Calculated properties

Q: What does r2SCAN meta-GGA give for RhNaS₂ [P3̄m1, no. 164] (uniaxial ε_[112̄0] = +2%, ε_⊥ = 0)?
A: The lowest zone-centre optic mode frequency (negative when imaginary) is 124.1 cm^-1, the mean clamped-ion dielectric constant is 9.616 and the isotropically averaged refractive index n(λ → ∞) is 3.101.

Task: estimate the r2SCAN meta-GGA result for Ni₂Pt₃Ba [P6/mmm, no. 191].
Answer: electronic DOS in a window of about ±0.2 eV centered on the Fermi energy 0.793 states/eV per atom

Q: What does rev-vdW-DF2 give for B₂NP [P4̄m2, no. 115] (biaxial ε_∥ = +2.4%, (001) plane)?
A: The hole effective mass (harmonic mean over directions) is 0.311 m0.

Q: What does GGA-PBEsol give for ZnLa₂BaO₅ [I4/mcm, no. 140]?
A: The enthalpy of formation is -2.88 eV per atom.

Q: What does r2SCAN meta-GGA give for MgSbSeSI [C2/m, no. 12]?
A: The mean clamped-ion dielectric constant is 7.607 and the isotropically averaged refractive index n(λ → ∞) is 2.758.

Task: estimate the AFQMC result for ZnTe.
Answer: K_0 51 GPa
As measured, ZnTe (F-43m) has a bulk modulus of 52 GPa (zincblende, powder, high-pressure XRD).

Task: estimate the GGA-PBEsol result for NbRu5Si4 [P4/mmm].
Answer: shear modulus (VRH average) 97.19 GPa, Young's modulus (Voigt–Reuss–Hill average) 260.4 GPa, elastic tensor component C11 498.2 GPa, elastic tensor component C12 147.9 GPa, elastic tensor component C13 177.8 GPa and elastic tensor component C33 438.7 GPa

Task: estimate the DFT-LDA result for Ga₃InBAs₅ [Cm, no. 8] (remark: doubtful: the gap is so narrow that the bands may be inverted).
Answer: hole effective mass (harmonic mean over directions) 0.055 m0

Q: What does GGA-PBEsol give for Y₂La₂O [P4/mmm, no. 123]?
A: The V/N is 25.4 Å^3/atom.

Task: estimate the r²SCAN+D3(BJ) result for Mg2Al2Te4Se [P-3m1] (+1% uniaxial strain along [1-100]).
Answer: calculated energy gap 1.16 eV

Task: estimate the r²SCAN+D4 result for chalcopyrite MgSiP₂ (shear strain of +0.75% between the [100] and [001] directions).
Answer: mean clamped-ion dielectric constant 7.715 and isotropically averaged refractive index n(λ → ∞) 2.778
In the lab, unstrained MgSiP2 (I-42d) shows an electronic permittivity of 7.423 (single crystal, in the basal plane, ellipsometry).

Q: What does r²SCAN+D3(BJ) give for TiMgO₃ [Cmc2₁, no. 36]?
A: The enthalpy of formation is -3.19 eV per atom.
Measurements on TiMgO3 (R-3) find a formation enthalpy of -1570 kJ/mol (298 K, Kubaschewski's thermochemical tables).

Q: What does HSE03 give for Ga₂InAlAs₃Sb [Amm2, no. 38]?
A: The energy relative to the composition-weighted average of In₂Ga₂As₃Sb and Al₂Ga₂As₃Sb in their Amm2 forms is 26.54 meV per atom.

Q: What does r2SCAN meta-GGA give for SnAu₃AgSb [Pmm2, no. 25]?
A: The theoretical density is 12.61 g/cm3, the mean nearest-neighbour (NN) spacing is 2.804 Å, the mean Ag–neighbor distance (9 nearest neighbors) is 2.959 Å and the mean Au–neighbor distance (9 nearest neighbors) is 2.938 Å.

Q: What does SOGGA give for MoNbVP₃ [R3, no. 146] (biaxial ε_∥ = +1.6%, (0001) plane)?
A: The electronic DOS in a window of about ±0.2 eV centered on the Fermi energy is 0.471 states/eV per atom, the ΔE vs. the undeformed cell is 5.623 meV per atom and the mean in-plane stress σ_∥ (positive = tensile) is 4.254 GPa.

Q: What does HSE06 hybrid DFT give for Zr₃Ta₂ [Fmmm, no. 69] (cell parameters taken from Ta₂Nb₃)?
A: The lowest zone-centre optic mode frequency (negative when imaginary) is -38.25 cm^-1.